DFT results

[HSE06 hybrid DFT] zinc-blende aluminum monophosphide(110) slab, t_film = 3.9 Å: calculated minimum direct band gap = 3.225 eV [experimental value: bulk AlP (zincblende, F-43m): smallest direct gap 3.62 eV (300 K, excitonic gap, photoluminescence)]
[SCAN] yttrium scandium aluminum nitride YScAl₄N₆ (space group Cm, monoclinic) (remark: doubtful: it includes the strain energy of another functional's geometry): ΔH_mix relative to YSc₅N₆ (C2/m) and YAl₅N₆ (C2/m) = 75.46 meV/atom
[r2SCAN meta-GGA] calcium zinc antimonide CaZn₂Sb₂ (space group P3̄m1, trigonal), Sr_Ca defect, 1 in every 6 substituted: DOS within ~0.4 eV of E_F = 0.035 states/eV per atom
[DFT (PBEsol)] 1T-palladium ditelluride, Bᵢ⁰ defect, 27-atom supercell, Te-rich conditions: E_f = 2.20 eV
[r2SCAN meta-GGA] aluminium diboride (space group P6/mmm, hexagonal): DOS within ~0.2 eV of E_F = 0.117 states/eV per atom
[r2SCAN+rVV10] NiCu₂ intermetallic (space group Fm3̄m, cubic), (110) surface plane, t_film = 11.3 Å: E_vac − E_F = 4.82 eV
[DFT (PBE)] tantalum tungsten molybdenum sulfide TaW₂MoS₈ (space group P1, triclinic) (remark: doubtful: it includes the strain energy of another functional's geometry): ΔH_mix relative to W₃MoS₈ (Cm) and Ta₃MoS₈ (Cm) = 2.956 meV/atom
[DFT (PBE)] vacancy-ordered double perovskite rubidium hexachlorotitanate(IV) (space group Fm3̄m, cubic), (111) surface plane, t_film = 5.9 Å: surface energy = 0.06 J/m^2
[PBE+D3] alpha-gallium sesquioxide(0001) slab, t_film = 4.5 Å: electron affinity (EA) = 3.94 eV [experimental value: Ga2O3 (β): electron affinity 4 eV (bulk)]
[r2SCANh] NaNCO (space group R3m, rhombohedral): calculated maximum bandgap in the neighbourhood of the Fermi energy = 5.766 eV, calculated energy gap between occupied and unoccupied states = 5.766 eV
[r2SCAN meta-GGA] WGeSi (space group I4mm, tetragonal), Bi_Ge defect, 1 in every 9 substituted (remark: doubtful: it includes the strain energy of another functional's geometry): substitution energy E_sub = 3.34 eV
[SevenNet-l3i5 (machine-learned potential)] PtCoOSe (space group R3m, rhombohedral): c44 = 19.76 GPa
[DFT (PBE)] YAgIn intermetallic (space group I4mm, tetragonal): c13 = 53.75 GPa, c33 = 93.25 GPa, c44 = 34.78 GPa, ν_VRH = 0.313, longitudinal wave velocity of the polycrystalline aggregate = 3.633 km/s, polycrystalline shear wave velocity = 1.895 km/s
[r2SCAN+rVV10] GeSb₂Se₂Te₂, Va_Ge⁰ defect in a sheet, 28-atom supercell (remark: doubtful): electron affinity (EA) = 5.13 eV
[DFT (PBEsol)] tetragonal WSi2 (space group I4/mmm): mean atomic volume = 13.4 Å³/atom [experimental value: volume 13.48 Å³/atom (diffraction)]
[PBE+D3(BJ)] Sn₂PtS₄Se₂ (space group P3m1, trigonal), As_Se defect (next to 3 Pt), 1 in every 8 substituted (remark: doubtful): substitution energy E_sub = 0.68 eV
[DFT (PBE)] diamond cubic elemental tin(311) slab, film thickness: 12.0 Å, termination: H: valence band maximum below the vacuum level = 4.77 eV
[DFT (PBE)] MoSe2, sheet: valence band maximum below the vacuum level = 5.33 eV
[DFT (PBE)] AuZn intermetallic (space group P6₃/mmc, hexagonal), (112̄0) surface plane, t_film = 8.1 Å: mean NN distance = 2.617 angstrom, film thickness t from the outermost nuclear positions = 6.389 angstrom, shortest interatomic contact = 2.582 angstrom
[r2SCAN meta-GGA] GaAl₂BAs₄ (space group Pm, monoclinic), Va_As⁰ defect (site 4 of 4), supercell size: 32 atoms, reference: pure elements: E_f = 3.46 eV
[r2SCAN+D3(BJ)] BiIr2NbS8 (space group Pmn21), sheet, 1 layer: mean NN distance = 2.417 angstrom, thickness d from the bottommost to the topmost atom = 3.203 angstrom, lattice constant a = 3.565 angstrom, lattice parameter b = 12.03 angstrom
[PBE+D3(BJ)] Al₂SeS (space group R3m, rhombohedral), Se_S⁰ defect, 28-atom supercell: calculated maximum bandgap in the neighbourhood of the Fermi energy = 1.234 eV, calculated energy gap between occupied and unoccupied states = 1.234 eV
[r2SCAN meta-GGA] Ga3AlN4 (space group P3m1), S substituting for N (site 3 of 4), 1 in 16: calculated maximum bandgap in the neighbourhood of the Fermi energy = 2.071 eV, calculated energy gap between occupied and unoccupied states = 0.000 eV [experimental value: Al0.25Ga0.75N (alloy, amorphous): optical gap 4.1 eV (film, from transmission cutoff near 300 nm, UV-visible transmission)]
[DFT (PBE)] InGa₂SbAs₂(112̄0) slab (space group P3m1, trigonal), t_film = 4.3 Å: valence band maximum below the vacuum level = 5.07 eV
[DFT-LDA] PtPBr (space group P3m1, trigonal), ultrathin sheet, 5L (remark: doubtful: it includes the strain energy of another functional's geometry): cleaving energy = 0.17 J/m^2
[DFT (PBEsol)] Ti₂CN (space group Pmmn, orthorhombic): lattice constant a = 3.002 angstrom, lattice parameter b = 4.243 angstrom, lattice parameter c = 6.019 angstrom, mass per unit volume = 5.274 g/cm^3, mean NN distance = 2.112 angstrom, shortest interatomic contact = 2.103 angstrom
[HSEsol] aluminum orthoniobate(010) slab (space group Pnc2, orthorhombic), t_film = 6.9 Å: valence band maximum below the vacuum level = 8.70 eV
[r2SCAN meta-GGA] rhenium molybdenum oxide Re₃MoO₁₂ (space group P4/mmm, tetragonal), Va_O⁰ defect (site 5 of 5), supercell size: 32 atoms, reference: pure elements (remark: doubtful): E_f = 3.31 eV
[DFT (PBE)] beta-GaAlO₃(110) slab, t_film = 8.7 Å: calculated energy band gap = 2.67 eV [experimental value: GaAlO3 (alloy, R-3c): band gap 6.45 eV (film, XPS energy-loss onset)]
[WC] In₃GaTe₃Se (space group Immm, orthorhombic): ΔH_f = -0.33 eV/atom
[DFT-LDA] CeSn₃ intermetallic, (111) thin film, ca. 8 Å thick, outermost cerium exchanged for yttrium: DOS within ~0.2 eV of E_F = 0.914 states/eV per atom, spin polarization near the Fermi level = 50.74 %, maximum local spin moment = 0.805 μB
[DFT-LDA] Sb2S2BrI (space group Pmn21), sheet, 1 layer: calculated minimum direct band gap = 1.692 eV